Computed values

Task: estimate the PBE result for a two-dimensional (2D) nanosheet of BC8 (far pair).
Answer: lattice constant a 7.543 Å, height between the outermost atoms 0.000 Å and shortest distance between the two B atoms 3.845 Å

Q: What does PBE give for Al4Cu2CoIr in #35?
A: The lattice constant a is 5.068 Å, the lattice constant b is 8.035 Å and the lattice constant c is 5.155 Å.

Task: estimate the PBE result for V substituting for Ti in geikielite (MgTiO3) in R-3 (1 in 8).
Answer: lattice constant a 5.084 Å, lattice constant c 14.00 Å, mean distance from the doped site to its 3 nearest neighbours 1.853 Å and change in volume per atom -0.363 %

Q: What does r2SCAN give for orthorhombic ZnCl2?
A: The lattice constant a is 6.417 Å, the lattice constant b is 7.696 Å, the lattice constant c is 6.133 Å, the density is 2.988 g/cm³, the mean distance to the nearest neighbour is 2.273 Å and the mean distance from Zn to its 4 nearest neighbours is 2.275 Å.
Experiment gives ZnCl2 (Pna21) a = 6.443, b = 7.693, c = 6.125 Å (X-ray diffraction, on the paper's own axes) and a density of 2.98 g/cm³ (δ, calculated from lattice parameters).

Q: What does r2SCAN give for Si substituting for As in CuPt-ordered Ga2AsSb in R3m (1 in 7)?
A: The lattice constant a is 4.153 Å, the lattice constant c is 20.59 Å, the mean distance from the doped site to its 4 nearest neighbours is 2.421 Å and the change in volume per atom is -0.611 %.

Q: What does PBEsol give for chalcopyrite AgGaS2 in I-42d?
A: The lattice constant a is 5.667 Å and the lattice constant c is 10.57 Å.
In the lab, it shows a = 5.74, c = 10.26 Å (powder XRD).

Q: What does PBE give for antimony at the silicon position (next to 1 Si and 3 Sn) in SnGe5Si2 in #160 (25% Sb)?
A: The lattice constant a is 4.126 Å, the lattice constant c is 41.49 Å, the mean distance from the doped site to its 4 nearest neighbours is 2.795 Å and the change in volume per atom is 4.510 %.

Task: estimate the PBE result for Ni substituting for Al in SiAl2 in I4/mmm (1 in 18).
Answer: lattice constant a 2.924 Å, lattice constant c 10.96 Å, mean distance from the doped site to its 12 nearest neighbours 2.761 Å and change in volume per atom -0.103 %

Q: What does PBEsol give for mercury at the gallium position in chalcopyrite GaCuS2 (10% Hg)?
A: The lattice constant a is 5.302 Å, the lattice constant c is 10.53 Å, the mean distance from the doped site to its 4 nearest neighbours is 2.497 Å and the change in volume per atom is 1.303 %.

Q: What does r2SCAN give for Ga substituting for Sn (site 2 of 2) in Sn2Si3Ge5 in R3m (16.7% Ga)?
A: The lattice constant a is 4.041 Å, the lattice constant c is 50.18 Å, the mean distance from the doped site to its 4 nearest neighbours is 2.423 Å and the change in volume per atom is -1.967 %.

Q: What does LDA give for AlInO3 in #161?
A: The lattice constant a is 5.110 Å and the lattice constant c is 13.21 Å.

Q: What does PBEsol give for Pd substituting for Ti in HfTiO4 in I-4m2 (1 in 5)?
A: The lattice constant a is 3.897 Å, the lattice constant c is 10.02 Å, the mean distance from the doped site to its 6 nearest neighbours is 2.008 Å and the change in volume per atom is 0.518 %.